compound	symmetry	case	functional	mean atomic volume [Å3/atom]	observed
Al4GaPAs4	R3m, No. 160	-	HSE12	22	-
nickel disulfide (NiS2)	Pnnm, No. 58	-	PET-OMat-S (machine-learned potential)	15	NiS2 (Pa-3): volume = 15.24 Å³/atom (135 K, diffraction)
Sn2Pt2S3Se5	Pm, No. 6	-	r2SCAN+rVV10	23	-
lanthanum indate (LaInO3)	P6_3/mmc, No. 194	(0001) plane strained biaxially by -2.4%	PET-OMat-S (machine-learned potential)	16	unstrained LaInO3 (Pnma): volume = 13.97 Å³/atom (295 K, diffraction)
BaZnBO3F	P-6, No. 174	-	SevenNet-l3i5 (machine-learned potential)	14	volume = 13.59 Å³/atom (diffraction)
Ba2V3O9	P21	-1% biaxial strain in the (001) plane	r2SCAN meta-GGA	15	unstrained Ba2V3O9 (P21): volume = 14.70 Å³/atom (diffraction)
Ti2CuB2	Cmmm, No. 65	-	HSE06 hybrid DFT	11	-
SrPbHf2O6	Imm2, No. 44	under uniaxial strain of -2% in the [001] direction	r2SCAN meta-GGA	14	-
Ti3Mn2Fe	P4/mmm, No. 123	-	DFT (PBEsol)	13	-
TaReS3Te	P3m1	-	HSE06+D3(BJ)	19	-
Hf5ZrC2	C2/m, No. 12	-	HSE06 hybrid DFT	19	-
ZrCu4Ga	F-43m, No. 216	-	r2SCAN meta-GGA	14	-